According to PET-MAD-S 1.6 (machine-learned potential), In$_{2}$NAs (R3m, rhombohedral) (biaxial ε$_{∥}$ = -1.5%, (11-20) plane) has a volume of 21.1 Å³ per atom.
At the PET-OMat-S+D3(BJ) (machine-learned potential) level, Zn$_{2}$CdO$_{3}$ (Cmc2$_{1}$, orthorhombic) (biaxial ε$_{∥}$ = +1%, (001) plane) shows a volume of 13.6 Å³ per atom.
According to PET-OMAD-S (machine-learned potential), CoMoGe$_{2}$ (P2$_{1}$, monoclinic) has a volume of 13.7 Å³ per atom.
According to rVV10, 1T-WTe2 (P-3m1) has a volume of 26.8 Å³ per atom.
At the WC level, fluorite-type PtAl$_{2}$ shows a volume of 17.1 Å³ per atom. As measured, it has a volume of 17.20 Å³/atom (diffraction).
According to MACE-MPA-0+D3(BJ) (machine-learned potential), HBr (I4mm, tetragonal) has a volume of 25.4 Å³ per atom. As measured, HBr (Cmc21) has a volume of 23.36 Å³/atom (diffraction).
At the DFT (PBEsol) level, rutile PdO$_{2}$ shows a volume of 10.7 Å³ per atom.
According to PBE+D3(BJ), Ti3MoS8 (P-6m2) (+0.8% uniaxial strain along [11-20]) has a volume of 18.1 Å³ per atom.
According to DFT-LDA, In$_{3}$B$_{5}$N$_{8}$ (Pmm2, orthorhombic) has a volume of 10.8 Å³ per atom.
According to PET-OMat-S (machine-learned potential), L12 MgAg3 (Pm-3m) has a volume of 18.0 Å³ per atom. Experiment gives it a volume of 17.34 Å³/atom (diffraction).
According to DFT (r2SCAN), ordered Mg$_{0.25}$Hg$_{0.5}$Zn$_{0.25}$O (Pmmm, orthorhombic) (at 8 GPa) has a volume of 11.9 Å³ per atom.
At the r2SCAN+rVV10 level, ordered In$_{0.5}$Ga$_{0.5}$As (R-3m, rhombohedral) shows a volume of 20.7 Å³ per atom.
At the PET-OMat-S (machine-learned potential) level, CoNi$_{2}$Ag$_{3}$ (Cm, monoclinic) shows a volume of 14.5 Å³ per atom.
At the PW91 level, CsCl-type ScRu (+3% uniaxial deformation along [110]) shows a volume of 16.7 Å³ per atom. As measured, unstrained ScRu (Pm-3m) has a volume of 16.43 Å³/atom (diffraction).
At the PBE+rVV10L level, cubic BaSnO$_{3}$ (Pm-3m, cubic) (+1.5% uniaxial deformation along [110]) shows a volume of 14.6 Å³ per atom. As measured, unstrained BaSnO3 (Pm-3m) has a volume of 13.87 Å³/atom (diffraction).
At the DFT-LDA level, Pd$_{2}$Ga (P-62m, hexagonal) shows a volume of 14.0 Å³ per atom. As measured, Pd2Ga (Pnma) has a volume of 14.43 Å³/atom (295 K, diffraction).